Calculated properties

[AM05] Ba2ZrTiO6 [Fm-3m], started as R3m: mean atomic volume = 13.6 A^3/atom
[DFT (LDA)] γ-indium sulphide [P-3m1]: VRH shear modulus G = 21.50 GPa, E_Hill = 55.15 GPa, elastic stiffness constant C11 = 124.0 GPa, elastic stiffness constant C12 = 42.56 GPa, elastic stiffness constant C13 = 18.30 GPa
[DFT-PBE] NaCl-type erbium arsenide: density of electronic states g(E) within roughly 0.2 eV on either side of the Fermi level = 3.583 states/eV per atom, ⟨v_F⟩ = 0.733 10⁵ m/s, DOS spin polarization near E_F = -90.29 %, maximum local spin moment = 2.633 μ_B
[GFN1-xTB (tight binding)] MoSSe, freestanding sheet, +2% biaxial strain in its plane: energy relative to the unstrained structure = 7.821 meV/atom, avg. in-plane σ_2D (tension > 0) = 1.903 N/m
[DFT-PBEsol] wurtzite magnesium sulphide [P63mc], -1.6% biaxial strain in the (0001) plane: lattice parameter along the a axis = 3.961 Å, c = 6.529 Å, theoretical density = 2.110 g/cm³, nearest-neighbor distance averaged over all atoms = 2.429 Å, minimum distance from S to its nearest neighbors = 2.429 Å, largest S–ligand distance in the first coordination shell = 2.446 Å; vs expt.: unstrained MgS (cubic, Fm-3m): density = 2.68 g/cm³ (298 K)
[DFT-PBEsol] Pt2Ge [P63/mmc], at 10 GPa: density of electronic states g(E) within roughly 0.2 eV on either side of the Fermi level = 0.651 states/eV per atom
[DFT (r2SCAN)] MgHgS2 [R3m], -3.6% biaxial strain in the (0001) plane, other dimensions held: calculated band gap = 1.33 eV
[DFT (LDA)] WMo3O12, freestanding sheet, -2% biaxial strain in its plane: calculated band gap = 1.16 eV
[PW91] MgZnPI, freestanding sheet, +3% uniaxial strain in its plane, at right angles to a shortest lattice vector, other dimensions held (remark: doubtful): VBM depth below vacuum = 3.19 eV
[HSE06@PBE] CdZnSn2O6 [R3]: calculated min. direct gap = 3.015 eV
[DFT-PBE] ScIn2AlO6 [Cm], +1% uniaxial strain along [100] (remark: doubtful): hole effective mass (harmonic mean over directions) = 2.832 m₀
[PET-MAD-S 1.6 (machine-learned potential)] MgZnO2 [C2/m], +3% biaxial strain in the (001) plane, other dimensions held: energy relative to the unstrained structure = 19.77 meV/atom, mean in-plane normal stress in the tension-positive convention = 10.28 GPa
[DFT-PBEsol] SiGe5N8 [Pm], -3% biaxial strain in the (010) plane: mean atomic volume = 11.5 A^3/atom
[Tersoff (force field)] SiO2 [P6222], -1% biaxial strain in the (0001) plane: mean atomic volume = 14.2 A^3/atom; vs expt.: unstrained SiO2 (P6222): volume = 13.23 Å³/atom (diffraction)
[DFT-PBEsol] Nb4AsP3 [C2], +0.8% biaxial strain in the (001) plane: lattice parameter along the a axis = 4.775 Å, lattice parameter b = 11.45 Å, c = 4.722 Å, theoretical density = 6.940 g/cm³, nearest-neighbor distance averaged over all atoms = 2.530 Å, minimum distance from As to its nearest neighbors = 2.559 Å
[B3LYP+D3(BJ)] ScGaO3 [R32], +2.4% biaxial strain in the (0001) plane, other dimensions held: calculated min. direct gap = 5.191 eV